{"formula": "spinel mercury chromium sulfide", "xc": "r2SCAN", "mean atomic volume [Å3/atom]": 19.5}
{"formula": "rocksalt yttrium monotelluride", "xc": "r2SCAN", "mean atomic volume [Å3/atom]": 29.3, "expt.": "volume 28.57 Å³/atom (diffraction)"}
{"formula": "Rb6Li2MnW6O24·12H2O", "sg": "R-3m, #166", "xc": "r²SCAN+U+rVV10", "mean atomic volume [Å3/atom]": 11.8}
{"formula": "LaNiGe3", "sg": "Cmmm", "xc": "r2SCAN", "mean atomic volume [Å3/atom]": 19.4}
{"formula": "SmVO3", "sg": "Pnma", "xc": "r²SCAN+U", "mean atomic volume [Å3/atom]": 11.6, "expt.": "SmVO3 (Pm-3m): volume 11.77 Å³/atom (diffraction)"}
{"formula": "Sc2GeN", "sg": "P63/mmc, #194", "xc": "r²SCAN+rVV10", "mean atomic volume [Å3/atom]": 15.2}
{"formula": "Nb4V2Si5", "sg": "Ibam", "xc": "r2SCAN", "mean atomic volume [Å3/atom]": 14.6}
{"formula": "SrB2S4", "sg": "R-3", "xc": "r2SCAN", "mean atomic volume [Å3/atom]": 22.6, "expt.": "volume 21.93 Å³/atom (diffraction)"}